DFT results

Task: estimate the DFT (PBEsol) result for the (101) surface of BaFe2Si2 in I4/mmm (3.8 Å film).
Answer: calculated E_gap 0.00 eV

Q: What does SevenNet-l3i5 (machine-learned potential) give for a neutral S-on-Te antisite (next to 3 W) in WVS3Te in P3m1 (36-atom cell, from the pure elements) (remark: doubtful: it includes the strain energy of another functional's geometry)?
A: The E_form is -1.37 eV.

Q: What does DFT (PBEsol) give for Ga on the Co site (Ga(Co)) (next to 1 Cu, 1 In and 6 Sb) in Co₂Cu₂In₃Sb₃ in P3m1 (1 in 6)?
A: The near-Fermi-level density of states (DOS, window half-width ≈ 0.4 eV) is 0.494 states/eV per atom.

Q: What does DFT (r2SCAN) give for Ag on the Mo site (Ag(Mo)) in MoV₂Ti in F-43m (12.5% Ag)?
A: The near-Fermi-level density of states (DOS, window half-width ≈ 0.4 eV) is 1.443 states/eV per atom.

Task: estimate the HSEsol result for the (100) facet of Cu₂GeSe₃ in Cmc2₁ (11.7 Å film).
Answer: calculated E_gap 1.33 eV
Experimentally, bulk Cu2GeSe3 (Imm2) has a band gap of 0.78 eV.

Q: What does DFT (PBEsol) give for neutral Pd on the Sr site (Pd(Sr)) in InPdSr in P31m (27-atom cell)?
A: The average outward breathing displacement of the defect's nearest neighbours is -0.172 angstrom and the max. displacement of host atoms is 1.079 angstrom.

Q: What does AM05 give for VHfTa₂C₃ in P1?
A: The near-Fermi-level density of states (DOS, window half-width ≈ 0.4 eV) is 0.408 states/eV per atom.

Task: estimate the SCAN+rVV10 result for In on the vanadium site (In(V)) in Ir₃V in Pm-3m (1 in 8).
Answer: near-Fermi-level density of states (DOS, window half-width ≈ 0.4 eV) 0.561 states/eV per atom

Q: What does DFT (r2SCAN) give for SrPO₃F in P2₁/c?
A: The CBM effective mass is 0.49 m_e.

Q: What does DFT (PBEsol) give for a neutral Pd-on-Mg antisite (8-fold site) in Mg3ZrPd4 in P4/mmm (32-atom cell)?
A: The near-Fermi-level density of states (DOS, window half-width ≈ 0.4 eV) is 0.511 states/eV per atom.

Q: What does DFT (r2SCAN) give for the (010) facet of SnCdAsSb in Cc (17.9 Å film)?
A: The γ_surf is 0.49 J/m².

Q: What does DFT (LDA) give for Sb substituting for Se in ZnIr2Se4 in I41/amd (1 in 16)?
A: The ΔE_sub is 1.10 eV.

Q: What does DFT (PBEsol) give for the (001) facet of Rh₂MgSi in Cmcm (17.5 Å film)?
A: The near-Fermi-level density of states (DOS, window half-width ≈ 0.2 eV) is 0.475 states/eV per atom.

Q: What does r2SCAN+D3(BJ) give for a 2D sheet of CoAgCl₃ in Cmc2₁ (1 layer) (remark: not the ground state)?
A: The maximum atom-resolved spin moment is 2.546 Bohr magnetons.

Task: estimate the TM result for the (010) facet of Pd₅Pt in C2/m (16.5 Å film).
Answer: workfunction 4.93 eV

Q: What does hybrid DFT (HSE06) give for the (010) facet of Cu₂TlCsCl₄ in I222 (7.9 Å film)?
A: The ionization energy is 6.96 eV.

Q: What does DFT (r2SCAN) give for neutral Ag on the In site (Ag(In)) (10-fold site) in In₈Ag₄Sr in C2/m (26-atom cell)?
A: The near-Fermi-level density of states (DOS, window half-width ≈ 0.4 eV) is 0.303 states/eV per atom.

Q: What does DFT (PBEsol) give for Bi substituting for Pt in Tl2PtCl4Br2 in I4/mmm (1 in 4)?
A: The calculated widest gap in the density of states around E_F is 1.107 eV and the calculated energy of the lowest unoccupied state relative to the highest occupied state is 0.000 eV.

Task: estimate the DFT (r2SCAN) result for the (100) facet of Sn₂Mg₂Ba in P4/nmm (4.9 Å film).
Answer: mean nearest-neighbour distance 2.991 angstrom, slab thickness between the outermost nuclei 3.968 angstrom and separation of the closest pair of atoms 2.798 angstrom

Task: estimate the PBEsol+DMFT result for PdCr2Te4 in I41/amd.
Answer: maximum PM-phase persistent d-shell moment 3.179 Bohr magnetons and max. d-shell μ_inst 3.429 Bohr magnetons

Task: estimate the DFT (PBEsol) result for MnCaF₆ in C2/m.
Answer: maximum atom-resolved spin moment 2.473 Bohr magnetons

Q: What does DFT (PBEsol) give for Ge on the Si site (Ge(Si)) in PdZrSi in Pnma (1 in 8)?
A: The ΔE_sub is 0.31 eV.

Task: estimate the DFT (r2SCAN) result for a neutral Ir vacancy (site 1 of 2) in VMoIr6 in P-6m2 (24-atom cell, from the pure elements).
Answer: E_form 2.73 eV

Task: estimate the SCAN0 result for Cu on the Ni site (Cu(Ni)) in NiIrRa₂O₆ in Fm-3m (1 in 4).
Answer: calculated widest gap in the density of states around E_F 0.275 eV, total magnetization of the cell 19 Bohr magnetons and maximum atom-resolved spin moment 1.805 Bohr magnetons